Simulation summary

According to PBE+D3(BJ), LiH (Fm-3m, no. 225) (+3% axial strain in the [110] direction) (remark: without LO-TO splitting) has a highest zone-center phonon of 721 cm⁻¹. As measured, unstrained LiH (Fm-3m) has a highest zone-centre phonon of 590.4 cm⁻¹ (zone-centre TO phonon).

At the HSE06@PBE level, orthorhombic perovskite MgGeO3 (-1.5% axial strain in the [001] direction) shows a theoretical smallest direct gap of 4.786 eV. In experiments on unstrained MgGeO3 (Pbca), the optical gap is 5.68 eV (polycrystal, 295 K, diffuse reflectance).

At the PBEsol level, PdIn (Pm-3m, no. 221) (at a pressure of 2.5 GPa) shows a density of states within about 0.2 eV of the Fermi level of 0.339 states/eV per atom, a mean Fermi velocity of 10.62 10⁵ m/s and a melting point of 1437 K. Measurements on PdIn (Pm-3m) at ambient pressure find a melting point of 1558 K.

At the rVV10 level, PbCdPF (P4/nmm, no. 129) shows an elastic constant C33 of 68.25 GPa, an elastic constant C44 of 6.48 GPa and a Poisson's ratio (Hill average) of 0.383.

According to HSE06, ordered Sc0.5Al0.5N (C2/m, no. 12) (-3% axial strain in the [001] direction) has a theoretical band gap of 1.71 eV.

According to PBEsol, CsSbP2O8 (P-3, no. 147) (+0.8% axial strain in the [0001] direction) has a lattice constant a of 4.846 Å, a lattice constant c of 9.282 Å, a density of 3.911 g/cm³, a mean distance to the nearest neighbour of 1.707 Å, a shortest distance from Cs to its first shell of neighbours of 3.128 Å and a longest distance from Cs to its first shell of neighbours of 3.128 Å. Measurements on unstrained CsSbP2O8 (P-3) find a = 4.825, c = 9.226 Å (293 K, diffraction).

At the TPSS level, SSeI4 (Cmmm, no. 65) (at a pressure of 0.5 GPa) shows a theoretical smallest direct gap of 0.868 eV.

At the WC level, Ca3PBi (Pm-3m) shows a volume of 30.7 Å³ per atom.

At the PBEsol level, ordered MoS1.5Te0.5 (Ima2, no. 46) (remark: doubtful: it includes the strain energy of another functional's geometry) shows a formation energy of -0.57 eV per atom.

According to PBE, a sheet of GaSe has an ionization energy of 5.81 eV.

At the PBEsol level, Nb3Si5C4Ge4 (Pm) shows a formation energy of 0.08 eV per atom.

At the PBE level, InAuO (Cmme, no. 67) (at a pressure of 9 GPa) shows a density of states within about 0.2 eV of the Fermi level of 0.114 states/eV per atom.